{"compound": "ordered Hg0.75Zn0.25Te", "space_group": "I-42m", "method": "r2SCAN+rVV10", "bulk modulus [GPa]": 45}
{"compound": "Na2SO4", "space_group": "I-42d", "method": "DFT (PBE)", "volume [Å³ per atom]": 14.6, "experiment": "Na2SO4 (Cmcm): volume 12.57 Å³/atom (diffraction)"}
{"compound": "strontium osmium germanide (SrOs2Ge2)", "space_group": "I4/mmm", "method": "DFT (r2SCAN)", "net moment [μB per atom]": 0.00}
{"compound": "rubidium gold fluoride (RbAuF2)", "space_group": "Pa-3", "method": "DFT (r2SCAN)", "shear modulus [GPa]": 6, "Young's modulus [GPa]": 15}
{"compound": "cesium iron nickel arsenide (CsFeNiAs2)", "space_group": "Pmma", "method": "DFT (r2SCAN)", "density [g/cm³]": 5.59, "energy above competing phases [meV/atom]": -3, "cohesive energy [eV/atom]": 3.58, "states at Fermi level [per eV per atom]": 0.29}
{"compound": "intermetallic LuZn2", "space_group": "Imma", "method": "DFT (r2SCAN)", "volume [Å³ per atom]": 18.5}
{"compound": "barium lanthanum manganese oxide (BaLaMn2O6)", "space_group": "P4/mmm", "method": "DFT (r2SCAN)", "bulk modulus [GPa]": 183}
{"compound": "NiMn2P3O9F3", "space_group": "P-3m1", "method": "r2SCAN+rVV10", "density [g/cm³]": 3.64, "energy above competing phases [meV/atom]": 26, "cohesive energy [eV/atom]": 5.18}
{"compound": "Ba2B5O9Cl", "space_group": "C2", "method": "DFT (r2SCAN)", "density [g/cm³]": 3.84, "energy above competing phases [meV/atom]": 10, "cohesive energy [eV/atom]": 6.50, "experiment": "Ba2B5O9Cl (Pnn2): density 3.75 g/cm³ (Eu-doped)"}
{"compound": "calcium europium nitride (CaEu3N2)", "space_group": "R3m", "method": "DFT (r2SCAN)", "computed band gap [eV]": 0.00}
{"compound": "TaW4C4N", "space_group": "Amm2", "method": "DFT (r2SCAN)", "density [g/cm³]": 15.48, "energy above competing phases [meV/atom]": 24, "cohesive energy [eV/atom]": 7.90, "states at Fermi level [per eV per atom]": 0.11}
{"compound": "neodymium hafnium nitride (NdHfN2)", "space_group": "R-3m", "method": "DFT (PBE)", "energy of formation [eV per atom]": -1.55}
{"compound": "Sc3Cu2Be13", "space_group": "P6/mmm", "method": "DFT (PBE)", "bulk modulus [GPa]": 112}
{"compound": "Na2V2As2O", "space_group": "I4/mmm", "method": "DFT (r2SCAN)", "largest atomic moment [μB]": 1.33, "magnetisation [T]": 0.00, "size of the spin polarisation at Fermi level [%]": 0.0}
{"compound": "cobalt titanium tantalum telluride (Co2TiTa2Te4)", "space_group": "P-3m1", "method": "r2SCAN+rVV10, harmonic", "lowest optical phonon at Γ (negative if imaginary) by r2SCAN [cm⁻¹]": 17, "highest phonon at Γ without the LO shift by r2SCAN [cm⁻¹]": 299, "lowest phonon among the waves that double the cell (negative if imaginary) by r2SCAN [cm⁻¹]": 9, "most imaginary phonon (negative, or 0 if there is none) by r2SCAN [cm⁻¹]": 0, "top of the phonon spectrum by r2SCAN [cm⁻¹]": 301, "mean phonon frequency by r2SCAN [cm⁻¹]": 156}
{"compound": "GdO(OH)", "space_group": "P21/m", "method": "DFT (r2SCAN)", "volume [Å³ per atom]": 11.6}